First-principles data

At the PET-OMat-S (machine-learned potential) level, TaNb₄C₅ [P6̄m2, #187] shows an elastic constant C44 of 41.75 GPa.
According to PET-OMat-S (machine-learned potential), hunchunite (Au₂Pb) ((001) in-plane biaxial strain of -1%) has a volume of 22.2 Å³/atom. In the lab, unstrained Au2Pb (Fd-3m) shows a volume of 20.75 Å³/atom (diffraction).
At the r2SCAN level, orthorhombic ZnSiN2 [Pna21] (+1.6% biaxial strain in the (010) plane) shows a lattice constant a of 5.321 Å, a lattice constant b of 6.192 Å, a lattice constant c of 5.106 Å, a density of 4.797 g/cm³, a mean distance to the nearest neighbour of 1.820 Å and a shortest distance from Si to its first shell of neighbours of 1.742 Å. When ZnSiN2 (Pna21) is measured, a = 5.246, b = 6.28, c = 5.022 Å (powder XRD, on the paper's own axes).
At the PBE level, cubic perovskite YAlO3 [Pm-3m] shows a hole mass (harmonic mean over directions) of 0.748 m_e, a shear modulus (Hill average) of 137.7 GPa, a Young's modulus (Hill average) of 336.5 GPa, an elastic constant C11 of 368.8 GPa and an elastic constant C12 of 117.8 GPa.